First-principles data

When monoclinic TiVC [Cm, #8] is calculated with DFT (PBEsol) (remark: without LO-TO splitting), the maximum zone-center phonon frequency (no LO-TO splitting) is 697 cm-1.

When trigonal LaSc2In3N6 [P3m1, #156] is calculated with DFT (PBEsol) (remark: without LO-TO splitting), the maximum zone-center phonon frequency (no LO-TO splitting) is 570 cm-1.

We ran PET-OMAD-S (machine-learned potential) on EuGe2-type barium disilicide (remark: without LO-TO splitting) and found that its maximum zone-center phonon frequency (no LO-TO splitting) is 413 cm-1. In the lab, BaSi2 (orthorhombic, Pnma) shows a highest zone-centre phonon of 486 cm⁻¹ (film, Raman microscopy).

When C15 NbCr2 [Fd-3m, #227] (-0.8% strain applied along the [001] axis) is calculated with DFT (PBEsol) (remark: without LO-TO splitting), the maximum zone-center phonon frequency (no LO-TO splitting) is 417 cm-1.

We ran r2SCAN meta-GGA on orthorhombic Ca3SiO [Imma, #74] (remark: without LO-TO splitting) and found that its maximum zone-center phonon frequency (no LO-TO splitting) is 394 cm-1.

When tetragonal NbGeAs [I4mm, #107] is calculated with PET-OMat-S (machine-learned potential) (remark: without LO-TO splitting), the maximum zone-center phonon frequency (no LO-TO splitting) is 226 cm-1.

When rhombohedral ordered In0.5Ga0.5P0.5Sb0.5 [R3m, #160] (+3.6% strain applied along the [0001] axis) is calculated with PET-OMat-S (machine-learned potential) (remark: without LO-TO splitting), the maximum zone-center phonon frequency (no LO-TO splitting) is 291 cm-1.

When Cu3AgCl4 [I-42m] (+1.6% biaxial strain in the (001) plane) is calculated with MACE-MPA-0+D3(BJ) (machine-learned potential) (remark: without LO-TO splitting), the maximum zone-center phonon frequency (no LO-TO splitting) is 235 cm-1.

We ran HSE06 hybrid DFT on monoclinic Ba2Sn3O8 [C2/m, #12] (+1.5% biaxial strain parallel to (001), zero out-of-plane strain) (remark: without LO-TO splitting) and found that its maximum zone-center phonon frequency (no LO-TO splitting) is 613 cm-1.

We ran r2SCAN meta-GGA on orthorhombic Ta2O5 (tantalum pentoxide) [Cmmm, #65] (at a pressure of 1.5 GPa) (remark: without LO-TO splitting) and found that its maximum zone-center phonon frequency (no LO-TO splitting) is 877 cm-1.

When triclinic Hf2SnS5Te [P1, #1] is calculated with PET-MAD-S 1.6+D3(BJ) (machine-learned potential) (remark: without LO-TO splitting), the maximum zone-center phonon frequency (no LO-TO splitting) is 327 cm-1.

When Li2InGaSe4 [I-4] (at 1.5 GPa) is calculated with r2SCAN meta-GGA (remark: without LO-TO splitting), the maximum zone-center phonon frequency (no LO-TO splitting) is 383 cm-1.